NaY$_2$Ru [Fm$\bar{3}$m, no. 225] was studied in r²SCAN+rVV10, where its calculated E$_{gap}$ equals 0.00 eV. Cu$_3$PaTe$_4$ [P$\bar{4}$3m, no. 215] was studied in r²SCAN+rVV10, where its atomic volume equals 28.1 Å^3/atom. TiC/HfO$_2$ (2 nm)/SiO$_2$ (0.7 nm) stack with 3 N in the O plane, 4 Al in the contact plane and 2 B in the second plane was studied in PBE, where its ideal work of separation equals 5.59 J m⁻². The (11-21) surface of La3PdAg2In3 [P-62m] was studied in PET-MAD, on structures that it relaxed and DFT didn't (remark: on the LaAg side of (11−21), nearest to La), where its machine-learned force field (MLFF) energy of side-by-side N$_2$ dissociation products at MLFF-optimized geometries equals -1.39 eV. Si: silicon with 2 Si and 1 Sn added, structure cb4231 was studied in r²SCAN, where its energy relative to the starting structure equals -3.01 eV. LiBeSi [P6$_3$/mmc, no. 194] was studied in PBE, where its formation enthalpy equals -0.02 eV atom⁻¹. Within r²SCAN, W$_3$ReB$_4$ [Imm2, no. 44] is found to have a formation enthalpy of -0.29 eV atom⁻¹. Within RPBE, the Co$_3$Ni$_2$RuP$_3$ (131) surface [Amm2, no. 38] (remark: relaxed again to a volume 9% larger than its try's) is found to have a nitrogen adsorption energy calculated with the RPBE functional of -0.36 eV, an oxygen adsorption energy calculated with the RPBE functional of -0.07 eV and a difference in energy of adsorption (N minus O) at the GGA-RPBE level of -0.29 eV. Within r²SCAN, Ba$_5$Nb$_2$O$_{10}$ [C222$_1$, no. 20] is found to have a calculated E$_{gap}$ of 3.34 eV. CaB$_2$C$_2$ [I4/mcm, no. 140] was studied in r²SCAN, where its ρ equals 2.70 g/cc, its formation energy ΔE$_{cp}$ relative to the most competing phases equals -71 meV atom⁻¹ and its E$_{coh}$ per atom equals 6.37 eV atom⁻¹. When Ni2Si (δ, orthorhombic, Pnma) is measured, the formation enthalpy is -33.6 kcal/mol, or -0.486 eV/atom. Within r²SCAN, Ni$_2$Si [P$\bar{6}$2m, no. 189] (spin-paired calculation) is found to have a formation enthalpy of -0.53 eV atom⁻¹. La$_2$Th$_3$N$_5$ [I4/mmm, no. 139] was studied in r²SCAN+rVV10, where its formation enthalpy equals -1.74 eV atom⁻¹. Within r²SCAN+rVV10, TlBiF$_8$ [P2$_1$, no. 4] is found to have a ρ of 5.42 g/cc, a formation energy ΔE$_{cp}$ relative to the most competing phases of 39 meV atom⁻¹ and an E$_{coh}$ per atom of 3.17 eV atom⁻¹. the CsPt$_4$P$_3$ (102) surface [P4/mmm, no. 123] was studied in r²SCAN+rVV10, where its surface formation energy equals 0.63 J m⁻². Within r²SCAN, LaTh$_3$N$_5$ [P3m1, no. 156] is found to have a formation enthalpy of -1.74 eV atom⁻¹. Within VASP (PBE, initial state), the −1%-strained NC–Si(NH)–O–Si–NH$_2$ dimer surface is found to have a N 1s core-level shift of -0.01 eV and a Si 2p chemical shift for the left atom of 0.78 eV. The (10-10) surface of Mo2GaC MAX phase [P63/mmc] was studied in PET-MAD, on a structure that it relaxed and DFT didn't, where its MLIP adsorption energy E$_{ads}$ of C at the MLIP-relaxed geometry equals 2.02 eV. As measured, ZrNCl (R-3m) has an electronic permittivity of 5 (in the basal plane, optical reflectivity). Within r²SCAN, ZrNCl [R$\bar{3}$m, no. 166] is found to have an electronic part of the relative permittivity at the r²SCAN level of 5.17. the cubic Laves phase NaPt$_2$ (100) surface was studied in PBE, where its surface formation energy equals 1.26 J m⁻². Within PBEsol, a 9-micron 4H-Al$_3$GaN$_4$ layer with 2E15/cm³ doping is found to have an energy above the parent binary compounds of 12.8 meV atom⁻¹. Within r²SCAN, Nb$_5$AlSn$_3$ [Cmcm, no. 63] is found to have a ρ of 8.24 g/cc, a formation energy ΔE$_{cp}$ relative to the most competing phases of 123 meV atom⁻¹, an E$_{coh}$ per atom of 5.19 eV atom⁻¹ and a density of states at the Fermi level of 0.65 per eV per atom. Sr$_2$BiI [R$\bar{3}$m, no. 166] was studied in r²SCAN+rVV10, where its formation enthalpy equals -1.47 eV atom⁻¹. Within r²SCAN, RbZnF$_3$ [P6$_3$/mmc, no. 194] is found to have a total magnetic moment per atom of 0.00 μB per atom. Within r²SCAN, the (10-11) surface of ThAu2 [P6/mmm] is found to have a workfunction of 3.58 eV.